First-principles data

[PBEsol] ordered Hg0.5Zn0.5Se0.5Te0.5 (R3m): formation energy = -0.29 eV/atom
[r2SCAN] BiMg3PAs2 (P-6m2), pressure: 2 GPa (remark: without LO-TO splitting): highest Γ-point phonon frequency = 451 cm-1
[PBE] VTaO5 (Cm): V/N = 13.2 Å3/atom; vs lab value: VTaO5 (Pnma): volume = 16.19 Å³/atom (diffraction)
[GFN1-xTB (tight binding)] lonsdaleite Ge, (10-10) in-plane biaxial strain of +3.6%: strain energy E_s = 23.73 meV/atom, mean in-plane stress σ_∥ (positive = tensile) = 4.092 GPa
[PBEsol] Al4InN5 (R-3m): V/N = 9.1 Å3/atom
[MACE-MPA-0+D3(BJ) (machine-learned potential)] 2H-WSe2 (P63/mmc), (0001) in-plane biaxial strain of +1.5%: V/N = 21.1 Å3/atom; vs lab value: unstrained WSe2 (P63/mmc): volume = 20.15 Å³/atom (diffraction)
[WC] SnNiCe (P63/mmc), pressure: 1 GPa (remark: doubtful: the gap is so narrow that the bands may be crossed or inverted): calculated energy gap = 0.06 eV
[PBE] ReSTe (F-43m), +3% [001]/[110] shear strain: strain energy E_s = 3.029 meV/atom, σ_shear = 1.460 GPa